We ran DFT (PBEsol) on orthorhombic In3Ga in Cmmm (-4.5% (100) biaxial strain, out-of-plane dimension fixed) (remark: doubtful) and found that its average Fermi velocity is 11.64 10⁵ m/s and its strain energy Es is 42.51 meV/atom. In experiments on CdPtF6 (R-3), the volume is 13.82 Å³/atom (diffraction). We ran DFT (PBE) on rhombohedral CdPtF6 in R-3 and found that its volume per atom is 15.0 Å3/atom. When K3ClI2 in P-3m1 is calculated with DFT (PBEsol), the volume per atom is 38.4 Å3/atom. When VAg3 in Pm-3m (+0.5% uniaxial strain along [111]) is calculated with MACE-MPA-0 (machine-learned potential), the strain energy Es is 0.131 meV/atom and the uniaxial stress σ (positive in tension) is 0.473 GPa. We ran DFT (LDA) on CrC in Fm-3m and found that its volume per atom is 8.0 Å3/atom. When hexagonal BaTl2 in P6_3/mmc (biaxial ε∥ = +1%, (0001) plane) is calculated with DFT (LDA), the volume per atom is 32.4 Å3/atom. As measured, unstrained BaFCl (P4/nmm) has a volume of 23.56 Å³/atom (diffraction). When BaFCl in P4/nmm (+1.5% biaxial strain in the (001) plane) is calculated with DFT (PBEsol), the volume per atom is 22.8 Å3/atom. When tetragonal Al2PSb in P-4m2 (+2.4% axial strain in the [100] direction) is calculated with PET-OMat-S (machine-learned potential), the strain energy Es is 4.315 meV/atom and the uniaxial stress σ (positive in tension) is 2.201 GPa. We ran SevenNet-l3i5 (machine-learned potential) on tetragonal Ni2Zn2BiAs in P4mm (remark: doubtful: it relaxed to a cell whose proportions differ from the given one's by over 8%; without LO-TO splitting) and found that its highest phonon wavenumber at q = 0 (without LO–TO splitting) is 230 cm-1. When hexagonal CdZnS2 in P6_3mc (+2% (10-10) biaxial strain, out-of-plane dimension fixed) is calculated with DFT (LDA), the average electron effective mass is 0.13 m₀. When sphalerite (ZnS) (+0.5% axial strain in the [110] direction) is calculated with PBE+D3(BJ), the strain energy Es is 0.127 meV/atom and the uniaxial stress σ (positive in tension) is 0.456 GPa. As measured, unstrained HfO2 (monoclinic, P21/c) has a smallest direct gap of 5.61 eV (powder, 300 K, diffuse reflectance). When t-HfO2 (+1.6% axial strain in the [100] direction) is calculated with GW (G0W0@PBE), the calculated Eg (direct) is 6.168 eV. When cubic NiCu2 in Fm-3m is calculated with DFT (PBEsol), the volume per atom is 13.1 Å3/atom. As measured, SiC (P63mc) has a volume of 10.34 Å³/atom (diffraction). We ran SevenNet-l3i5 (machine-learned potential) on 2H-SiC in P63mc and found that its volume per atom is 10.5 Å3/atom. When GeO2 (rutile, P42/mnm) is measured, the density is 6.2777 g/cm³ (298 K, X-ray density). When monoclinic GeO2 in C2 is calculated with DFT (PBE), the density is 2.880 g cm⁻³, the avg. NN distance rNN is 1.763 Å, the lattice constant a is 7.945 Å, the unit-cell parameter b is 12.77 Å, the lattice constant c is 5.210 Å and the angle between the a and c axes of the conventional cell is 114.1 degrees. When rhombohedral InGa4P2Sb3 in R3m (biaxial ε∥ = -1.5%, (0001) plane) is calculated with PBE+D3(BJ), the DOS near EF (about ±0.2 eV) is 0.028 states/eV per atom.